DFT results

Within GGA-PBEsol, LiYS2 in R-3m is found to have an incompressibility of 53 GPa. Within optB88-vdW, Ge2C in I4/mmm is found to have a formation enthalpy of 1.38 eV atom⁻¹. hexagonal Cd2AsI in P-6m2 (at 2 GPa) was studied in LAK, where its average DOS within approximately ±0.2 eV of the Fermi level equals 0.170 states/eV per atom and its Fermi-surface average of vF equals 4.705 10⁵ m/s. gamma-FeTiH2 in Cmmm was studied in r²SCAN, where its average DOS within approximately ±0.4 eV of the Fermi level equals 0.407 states/eV per atom and its maximum atom-resolved spin moment equals 1.914 μB. Within PET-OMAD-S (machine-learned potential), Cs2AgInI6 in P4/mmm (remark: without LO-TO splitting) is found to have a highest phonon wavenumber at q = 0 (without LO–TO splitting) of 157 cm⁻¹. orthorhombic ZrGeTe4 in Cmc2_1 was studied in r²SCAN (remark: doubtful: it includes the strain energy of another functional's geometry), where its formation enthalpy equals -0.57 eV atom⁻¹. monoclinic indium selenide In6Se7 in P2_1/m was studied in r²SCAN, where its cell length a equals 9.530 Å, its unit-cell parameter b equals 4.096 Å, its c-axis length equals 17.92 Å, its D_calc equals 6.005 g/cm3, its mean nearest-neighbor separation equals 2.727 Å and its β angle of the conventional unit cell equals 100.9 °. As measured, In6Se7 (P21/m) has a = 9.433 Å (on the paper's own axes). Within GGA-PBE, Y3Ni7C2 in P63/mmc is found to have a cell length a of 5.129 Å and a c-axis length of 13.89 Å. Within DFT-LDA, trigonal Ge3SSeTe in P3m1 is found to have a theoretical band gap Eg of 0.37 eV. Within GGA-PBE, tetragonal Ti4LaSr2NaO12 in P-42m (+1.6% biaxial strain parallel to (001)) is found to have a volume per atom of 12.3 Å³/atom. Within WC, hexagonal RhCo intermetallic in P-6m2 is found to have a net magnetic moment μ of 1.26 Bohr magnetons per atom. monoclinic Co2SSb2O in Pm was studied in GGA-PBE, where its formation enthalpy equals -0.34 eV atom⁻¹. Within GGA-PBE, hexagonal cadmium arsenide CdAs in P6_3/mmc is found to have a formation enthalpy of 0.16 eV atom⁻¹. orthorhombic lead(II) zirconate (PbZrO3) in Cmcm (+2.4% uniaxial deformation along [100]) was studied in r²SCAN, where its volume per atom equals 14.4 Å³/atom. In experiments on unstrained PbZrO3 (Pbam), the volume is 14.27 Å³/atom (100 K, diffraction). Within GGA-PBEsol, M'-YTaO4 in P2/c (+2.4% biaxial strain in the (001) plane) is found to have a directionally averaged hole effective mass (harmonic mean) of 2.071 m_0, an E_strained − E_unstrained of 10.57 meV atom⁻¹ and an average in-plane stress (σxx + σyy)/2 (tensile > 0) of 5.741 GPa. Within GGA-PBEsol, rhombohedral KSe3Cl in R3m is found to have a frequency of the lowest Γ-point optical mode (negative values denote imaginary frequencies) of -27.03 cm⁻¹.